Calculated properties

With PBE, we obtain for triclinic GaBiSb2Se6 in P1, #1 (2 + 2 superlattice) an average distance between Ga and its 3 nearest neighbours of 2.441 Å.
With PBEsol, we obtain for orthorhombic K2La2BiSb in Pmm2, #25 (2 + 2 superlattice) a DOS within ~0.4 eV of EF of 0.669 states/eV per atom.
Calculations on a sheet of BiSbSeTe2 (two layers, turned 180°, Te over Se) with PBEsol+D3 (remark: doubtful) yield a valence band maximum below the vacuum level of 5.00 eV.
Calculations on anti-Ruddlesden–Popper Ca4As2O in I4/mmm, #139 with PBEsol yield a V/N of 22.2 A^3/atom.
With rev-vdW-DF2, we obtain for an atomically thin sheet of GaSe (two layers, turned 180°, Se over a hollow) a valence band maximum below the vacuum level of 5.64 eV.
Calculations on tetragonal Pb2HfZrO6 in P4mm, #99 (1 + 1 superlattice) with PBEsol yield a mass per unit volume of 9.115 g cm⁻³, an avg. NN distance rNN of 2.134 Å, a unit cell dimension a of 4.107 Å, a c-axis length of 8.425 Å, an average distance between Hf and its 6 nearest neighbours of 2.077 Å and an average distance between Zr and its 6 nearest neighbours of 2.092 Å.
Calculations on TaNb3Bi2P2 in Pmm2 with PET-OMAD-S (machine-learned potential) yield a formation enthalpy of -0.28 eV atom⁻¹.
Calculations on tetragonal MnAlSi in P4/nmm, #129 with PBEsol yield a DOS within ~0.4 eV of EF of 0.541 states/eV per atom, a spin polarization P close to the Fermi level of -43.67 % and a maximum spin magnetic moment on a single atom of 1.594 Bohr magnetons.
With SevenNet-0 (machine-learned potential), we obtain for ScAlN2 in P4/mmm a formation enthalpy of -1.46 eV atom⁻¹.
Experimentally, Ni0.5Mn0.5Al (alloy, Pm-3m) has a saturation moment per atom of 0.385 μB (4 K, vibrating sample magnetometry). With r2SCAN, we obtain for tetragonal Al2MnNi in P4/mmm, #123 a net magnetic moment μ of 0.65 μB/atom.
With MACE-MPA-0 (machine-learned potential), we obtain for tetragonal KNaAu2 in P4/mmm, #123 a formation enthalpy of -0.28 eV atom⁻¹.
Calculations on C15 YNi2 with rSCAN yield a DOS within ~0.4 eV of EF of 0.617 states/eV per atom.
With r2SCAN, we obtain for an atomically thin sheet of GaTe (two layers, turned 180°, Te over a hollow) a theoretical Eg (direct) of 1.625 eV.
Calculations on an atomically thin sheet of TaS2 (two layers, turned 180°, S over S) with rev-vdW-DF2 yield a work function φ of 5.29 eV.
With MACE-MPA-0+D3(BJ) (machine-learned potential), we obtain for tetragonal AgInS2 in P-4m2, #115 a formation enthalpy of -0.47 eV atom⁻¹.
Calculations on NiPtFe2 in P4/mmm (2 + 2 superlattice) with LDA (VWN) yield a DOS within ~0.4 eV of EF of 0.924 states/eV per atom, a spin polarization P close to the Fermi level of -46.45 % and a maximum spin magnetic moment on a single atom of 2.795 Bohr magnetons.
With HSE06, we obtain for an atomically thin sheet of GeBi2SeTe3 (two layers, turned 180°, Te over Se) (remark: doubtful: the step to a band edge, which was taken from another method's bands, may not hold here) a work function φ of 4.34 eV.
With LDA, we obtain for a sheet of HfSe2 (two layers, turned 180°, Se over Hf) an electron affinity (EA) of 5.95 eV.
With SCAN, we obtain for a sheet of SbNbC2 (remark: doubtful) a valence band maximum below the vacuum level of 6.02 eV.
Calculations on monoclinic FePtNi2 in P2/m, #10 with PBE yield a V/N of 12.6 A^3/atom.
With PBEsol, we obtain for monoclinic Zr2Sn2S4SeTe3 in Cm, #8 (1 + 1 superlattice) a formation enthalpy of -0.76 eV atom⁻¹.
In the lab, Rh (Fm-3m) shows a volume of 13.75 Å³/atom (diffraction). Calculations on Rh in Fm-3m with CHGNet 0.3.0 (machine-learned potential) yield a V/N of 14.2 A^3/atom.
Calculations on rhombohedral IrCu3 in R-3m, #166 with PBE yield a theoretical Eg of 0.00 eV.
Experimentally, Na2GeO3 (Cmc21) has a volume of 13.83 Å³/atom (diffraction). With PBE+D3, we obtain for Na2GeO3 in Cmc21 a V/N of 14.2 A^3/atom.